Calculated properties

formula  space group  case  observed  functional  remark  top zone-centre optical mode [cm^-1]
Fe2 Lu2 O3 Se2  #139  -  -  MACE-MPA-0 (machine-learned potential)  without LO-TO splitting  506
Ba2Fe2OSe2Br2  I4/mmm  -  -  CHGNet 0.3.0 (machine-learned potential)  without LO-TO splitting  239
Co2 Mo1 Pt1  #123  -  -  DFT-PBEsol  without LO-TO splitting  221
Nb2Ir3  I4/mmm  -  -  PET-OMat-S (machine-learned potential)  without LO-TO splitting  246
Ca3ScNSb2  Immm  -  -  MACE-MPA-0 (machine-learned potential)  without LO-TO splitting  391
Cd2 Hf3 O8  #12  -  -  PET-OMat-S (machine-learned potential)  without LO-TO splitting  649
Cu1 Ni1 Pd2 Sn4  #12  -  -  DFT-PBEsol  without LO-TO splitting  236
C32H34N2O2S2  #2  external pressure of 1.5 GPa  -  r2SCAN+D3(BJ)  without LO-TO splitting  3238
C4 V4 Zr1  #87  -  -  PET-MAD-S 1.6 (machine-learned potential)  without LO-TO splitting  661
C9H5F3MoO3  #1  external pressure of 8 GPa  C9H5F3MoO3 (P1) at ambient pressure: highest zone-centre phonon 3126 cm⁻¹ (ATR infrared spectroscopy)  r2SCAN+D3(BJ)  without LO-TO splitting  3365
Ag8 Bi3 Cu1  #156  -  -  DFT-PBEsol  without LO-TO splitting  210
Au8 Mg1  #139  -  -  MACE-MPA-0 (machine-learned potential)  without LO-TO splitting  208
Sc2NiAl4Ge2  I4/mmm  -  -  PET-OMat-S (machine-learned potential)  without LO-TO splitting  359
cobaltic oxide  #206  -  -  SevenNet-0 (machine-learned potential)  without LO-TO splitting  377
Sc2 Se2 Sn1 Te2  #44  -  -  PET-MAD-S 1.6 (machine-learned potential)  without LO-TO splitting  245
Cu1 Fe1 Pt6  #123  -  -  DFT (LDA)  without LO-TO splitting  215
Al5 Ni1 Pt1 Ru3  #99  -  -  DFT-PBEsol  without LO-TO splitting  379
Sb4 Ti1 Zr3  #156  -  -  DFT-PBEsol  without LO-TO splitting  250
Fe1 Ni8 Pt2  #12  -  -  SevenNet-0 (machine-learned potential)  without LO-TO splitting  255
Co1 Hf1 Mn1 Si2  #119  -  -  MACE-MPA-0 (machine-learned potential)  doubtful: it relaxed to a cell whose proportions differ from the given one's by over 8%; without LO-TO splitting  446
Hf2Ge2TiO10  R3m  -  -  CHGNet 0.3.0 (machine-learned potential)  without LO-TO splitting  633
C22H12Te4  P-1  -  -  PET-OMat-S+D3(BJ) (machine-learned potential)  without LO-TO splitting  3124
Al4 Co1 Pt2 Ta1  #123  -  -  MACE-MPA-0 (machine-learned potential)  without LO-TO splitting  311
B1 O2 Se1 Y1  #36  -  -  DFT-PBEsol  without LO-TO splitting  1470